Calculated properties

At the SevenNet-0 (machine-learned potential) level, Co3 Ir2 Ni3 [Pmn21] (superlattice period 2 + 2) shows a heat of formation of 0.05 eV/atom. According to r²SCAN, Ag1 Mg1 Y2 [Fm-3m] has an atomic volume of 25.6 Å³/atom. At the PBEsol level, Au4In4BiSb [P-3m1] (2 + 2 superlattice) shows a calculated electronic band gap of 0.00 eV. At the mBEEF level, a sheet of PbZnSe2 (remark: doubtful: it includes the strain energy of another functional's geometry) shows a heat of formation of -0.42 eV/atom. At the PBEsol level, Ce1 N2 Sr1 [R-3m] shows an atomic volume of 16.8 Å³/atom. As measured, it has a volume of 17.00 Å³/atom (diffraction). According to r²SCAN, BaCo3Pb2 [P6/mmm] (remark: doubtful) has a net magnetic moment μ of 0.53 μB per atom. According to PBEsol, In2S [Cmcm] has an atomic volume of 23.9 Å³/atom. At the HISS level, Al1 Ni1 Pd1 Pt1 [Pmmm] shows a calculated electronic band gap of 0.00 eV. At the SevenNet-l3i5 (machine-learned potential) level, Ti2ON [P-62m] (2 + 2 superlattice) shows an atomic volume of 10.6 Å³/atom. At the PET-OMat-S (machine-learned potential) level, ordered TiSe0.5S0.5 [P-6m2] (superlattice period 1 + 1) shows an atomic volume of 16.1 Å³/atom. At the BEEF-vdW level, Sn3Pb3S2Te4 [Pm] shows a calculated electronic band gap of 0.34 eV. According to PBEsol, ordered RhAl0.5Ga0.5 [R-3m] (superlattice period 4 + 4) has a N(E) within ~0.4 eV of EF of 0.397 states/eV per atom.